Simulation summary

| Compound | Space group | Theory | Atomic volume [Å^3/atom] | experimental value |
|---|---|---|---|---|
| potassium sodium oxide KNaO | F-43m, cubic | WC | 18 | - |
| magnesium tin nitride MgSnN2 | R3m, rhombohedral | r2SCAN meta-GGA | 14 | - |
| InSbSeTe2 | R3m | DFT-LDA | 29 | - |
| rhombohedral Sb | R-3m, rhombohedral | r2SCAN meta-GGA | 31 | volume = 30.14 Å³/atom (diffraction) |